Within DFT (r2SCAN), a sheet of TaSe2 is found to have an electronic density of states near the Fermi level (within about 0.2 eV) of 0.757 states/eV per atom.

Al2TaNbN4O2 in P1 (+1% biaxial strain in the (001) plane) was studied in SevenNet-l3i5+D3(BJ) (machine-learned potential), where its volume per atom equals 16.6 Å^3/atom.

Within DFT-LDA, arsenolite (As2O3) in Fd-3m is found to have a G_Hill of 14.46 GPa, a Hill Young's modulus E_H of 35.46 GPa, an elastic tensor component C11 of 36.88 GPa, an elastic tensor component C12 of 13.88 GPa and an elastic tensor component C44 of 16.86 GPa. Experiment gives As2O3 (amorphous) a shear modulus of 4.5 GPa and a Young's modulus of 11.9 GPa.

Within LAK, SiC in P-6m2 (remark: doubtful: it includes the strain energy of another functional's geometry) is found to have a total energy with respect to the P3m1 structure of 1565 meV atom⁻¹.

Within DFT (r2SCAN), ZrS in P4/nmm (+2% biaxial strain in the (100) plane) is found to have a length of lattice vector c of 5.667 angstrom, a D_calc of 5.579 g/cm^3, a mean distance to the closest neighbouring atom of 2.624 angstrom, a minimum first-shell distance around Zr of 2.624 angstrom, a longest Zr bond length in the first coordination shell of 2.965 angstrom and an ε_⊥ (normal to the (100) plane) of -2.042 %. In experiments on unstrained ZrS (P4/nmm), a = 3.55, c = 6.31 Å (diffraction).

alpha-quartz SiO₂ was studied in DFT (PBEsol), where its total energy with respect to the P6322 structure equals -48.44 meV atom⁻¹.

rhombohedral Al₂NP in R3m, #160 (under biaxial strain of +3% in the (0001) plane) was studied in DFT-LDA, where its volume per atom equals 15.4 Å^3/atom.

rhombohedral In₂CTe in R3m, #160 (+1.5% biaxial strain parallel to (0001), zero out-of-plane strain) was studied in DFT (PBEsol), where its electronic density of states near the Fermi level (within about 0.2 eV) equals 0.019 states/eV per atom, its elastic strain energy equals 4.678 meV atom⁻¹ and its mean biaxial stress (tension positive) equals 2.062 GPa.

Within DFT-LDA, MoReTe4 in P-6m2 (at 3 GPa) is found to have a magnetic moment per atom of 0.06 Bohr magnetons per atom.

Within DFT (PBE), RuPtS4 in Cmmm (at 3 GPa) is found to have an electronic density of states near the Fermi level (within about 0.2 eV) of 0.910 states/eV per atom.

A sheet of CaSn₃O₄ (keeping the PbSn₃O₄ lattice) was studied in vdW-DF-cx, where its calculated band gap E_g equals 2.10 eV.

Within r2SCAN+rVV10, Ti₂CCl₂ MXene is found to have an E_f of -1.69 eV atom⁻¹.